Formula & Space group & Case & Theory & Remark & Result & measured \\
\hline
ordered MgSn0.5Si0.5P2 & I-42m & - & r²SCANh & - & formation energy -0.44 eV/atom & - \\
LaNi3Zn2 & P6/mmm & - & r2SCAN & - & volume 15.2 Å³/atom & - \\
AlHg3F6 & R-3m & - & r2SCAN & - & calculated least direct gap 2.28 eV & - \\
Ca2P2Se6 & P2_1/c & - & r²SCAN+rVV10 & - & bulk modulus 37 GPa & - \\
CoYN2 & P4/mmm & - & r2SCAN & - & formation energy -0.83 eV/atom & - \\
cubic Laves phase Ir2Lu & - & - & PBE & - & formation energy -0.79 eV/atom & - \\
MnNiTl2Cl6 & P4/mmm & - & r²SCAN+U+rVV10 fit to orders & - & magnon bandwidth by the fit to orders 126 meV; Curie-Weiss temperature by the fit to orders -282 K; magnon speed by the fit to orders 15.8 km/s & - \\
In3AgAs2Te2 & P-4m2 & - & r²SCAN+rVV10 & - & magnetic moment 0.00 μB/atom & - \\
RuAlO4 & P-42_1m & - & HSE06 & - & calculated least direct gap 1.54 eV & - \\
Ti3NaTeS4 & P2_1/m & - & r2SCAN & - & magnetic moment 0.11 μB/atom & - \\
Ag2KSbS4 & I-42m & - & HSEsol & - & volume 24.8 Å³/atom & volume 25.01 Å³/atom (diffraction) \\
CrSr2O3Br & P4/nmm & - & r²SCAN+U+rVV10 & - & density 5.13 g/cm³; energy above competing phases -27 meV/atom & - \\
BOF & Cmc21 & element: B & r2SCAN & - & mean screening shift of B 1s 3.77 eV & - \\
Co2DyB2 & I4/mmm & - & PBE & - & shear modulus 109 GPa; Young's modulus 261 GPa & - \\
Dy3O4I & Cmcm & - & PBE & - & formation energy -3.24 eV/atom & - \\
BaCuO2 & Cmcm & - & PBE+D3 & - & density 5.99 g/cm³ & - \\
Dy2SbO2 & I4/mmm & - & r2SCAN & 4f moments left out & magnetic moment 0.00 μB/atom & - \\
NiCu4O5 & Pmmn & temperature: 1200 & PET-OMat, by classical dynamics & - & mean linear thermal expansion from 300 K to 1200 K in dynamics under a universal potential 12.2 10⁻⁶/K & - \\
NiLi5O4 & Aea2 & - & r2SCAN & - & formation energy -1.76 eV/atom & - \\
GaLiSi2O6 & C2/c & - & PBE & - & volume 10.6 Å³/atom & volume 10.13 Å³/atom (diffraction) \\
ZrLa3Sb5 & P6_3/mcm & - & PBE & - & density 7.16 g/cm³; energy above competing phases -28 meV/atom; cohesive energy 4.66 eV/atom; states at Fermi level 0.37 per eV per atom & - \\
AcMg3P3 & P63/mmc & - & r2SCAN & - & volume 24.6 Å³/atom & - \\
Ge2H7Cl3 & P1 & - & rev-vdW-DF2 & - & volume 18.3 Å³/atom & - \\
AlNi2RbO6 & P-31m & non-spin-polarized & r²SCAN+rVV10 & - & bulk modulus 76 GPa & - \\